PBE+D3(BJ) run on MoNbSSe3 [P3m1, trigonal] finished: average volume per atom = 19.7 A^3/atom
r2SCAN+rVV10 run on alpha-manganous sulfide [Fm-3m, cubic], P = 12 GPa (remark: not the ground state) finished: DOS within ~0.2 eV of EF = 0.341 states/eV per atom, mean Fermi velocity ⟨vF⟩ = 6.014 10⁵ m/s, spin polarization near the Fermi level = 24.09 %, largest local magnetic moment (spin contribution) = 4.297 Bohr magnetons; vs experimental value: MnS (α, Fm-3m) at ambient pressure: ordered moment = 5 μB (for Mn, 4.2 K)
PET-OMat-S (machine-learned potential) run on PbSi4C5 [R3m, rhombohedral], -3.6% biaxial strain in (0001), no Poisson relaxation finished: lowest zone-centre optic mode frequency (negative when imaginary) = 66.61 1/cm
LDA run on BaLiTeF [P4/nmm] finished: lowest zone-centre optic mode frequency (negative when imaginary) = 73.27 1/cm, orientationally averaged electronic relative permittivity εr,∞ = 4.943, n_avg (long-wavelength limit, mean over directions) = 2.223, birefringence (ne − no) = -0.158
GFN1-xTB (tight binding) run on GeSi6C [Pm, monoclinic] finished: DOS within ~0.2 eV of EF = 0.146 states/eV per atom
PBE run on MoCoSr2O6 [Fm-3m, cubic] finished: DOS within ~0.2 eV of EF = 0.405 states/eV per atom, spin polarization near the Fermi level = -93.72 %, largest local magnetic moment (spin contribution) = 2.589 Bohr magnetons
PBE run on Ni2Fe3 [P4/mmm, tetragonal], +0.75% equibiaxial strain in (100) finished: c lattice constant = 18.39 Å, density ρ = 8.201 g cm⁻³, mean distance to the closest neighbouring atom = 2.491 Å, shortest bond length from Ni to its first coordination sphere = 2.491 Å, maximum first-shell bond length around nickel = 2.534 Å, strain component in the direction normal to (100) = -0.361 %
HSE06@PBE run on Mg2GeO2Se2 [Cm, monoclinic], -4.5% strain along [010], no Poisson relaxation finished: calculated energy gap = 1.45 eV
PBE run on NbW2 [Fmmm], +2.4% biaxial strain in the (001) plane finished: maximum first-shell bond length around niobium = 2.851 Å, strain component in the direction normal to (001) = -2.252 %
LDA run on Pb4Hg3InNa8 [P-6m2, hexagonal], -1.5% equibiaxial strain in (0001) finished: DOS within ~0.4 eV of EF = 0.238 states/eV per atom, energy relative to the unstrained structure = 3.458 meV/atom, average of the two in-plane principal stresses (tension taken as positive) = -1.372 GPa
optB88-vdW run on HfO2, sheet, on the lattice of PtO2 finished: valence band maximum below the vacuum level = 8.51 eV
PET-OMat-S+D3(BJ) (machine-learned potential) run on GaAlAsSb [R3m], +4.5% shear strain between [0001] and [1-100] finished: lowest zone-centre optic mode frequency (negative when imaginary) = 46.04 1/cm
PBEsol run on delta-Ga3Ni5 finished: DOS within ~0.2 eV of EF = 0.470 states/eV per atom
PBE run on TiSnS4, sheet finished: unit-cell parameter a = 3.552 Å, unit-cell parameter b = 6.306 Å, mean distance to the closest neighbouring atom = 2.485 Å, distance between the outermost atomic planes = 2.902 Å
PBE run on MoReO6, 2D form finished: DOS within ~0.2 eV of EF = 0.220 states/eV per atom
PBE run on NbTaP2 [Pmm2, orthorhombic], +1.8% [001]/[010] shear strain finished: calculated energy gap = 0.00 eV
PBE run on wurtzite MgS [P63mc] finished: static εr = 6.8; vs experimental value: MgS (rock salt, Fm-3m): static permittivity = 11
PBEsol run on WMoN2 [P-3m1], -1.5% uniaxial strain along [1-100] finished: average volume per atom = 9.8 A^3/atom
PBE run on ZrHfCo4Si4 [C2/m, monoclinic], +0.75% equibiaxial strain in (100) finished: DOS within ~0.2 eV of EF = 0.579 states/eV per atom, energy relative to the unstrained structure = 1.673 meV/atom, average of the two in-plane principal stresses (tension taken as positive) = 2.399 GPa
PBEsol+D3(BJ) run on Ga2Ag2Se3Te [P3m1, trigonal] finished: DOS within ~0.4 eV of EF = 0.510 states/eV per atom
AM05 run on GaIn3Te2Se2 [F222, orthorhombic], +1.5% equibiaxial strain in (100) (remark: doubtful: the gap is so narrow that the bands may be crossed or inverted) finished: calculated energy gap = 0.10 eV
SevenNet-0 (machine-learned potential) run on α-trisilicon tetranitride, -0.75% equibiaxial strain in (0001) finished: average volume per atom = 10.6 A^3/atom; vs experimental value: unstrained Si3N4 (P31c): volume = 10.49 Å³/atom (diffraction)
r2SCAN run on Nb5HfCN5 [P3m1, trigonal] finished: unit-cell parameter a = 3.159 Å, c lattice constant = 15.29 Å, density ρ = 9.110 g cm⁻³, mean distance to the closest neighbouring atom = 2.194 Å, shortest bond length from Hf to its first coordination sphere = 2.185 Å, maximum first-shell bond length around hafnium = 2.231 Å
BLYP run on Y2PCl2F [Pmmm, orthorhombic] finished: DOS within ~0.2 eV of EF = 0.234 states/eV per atom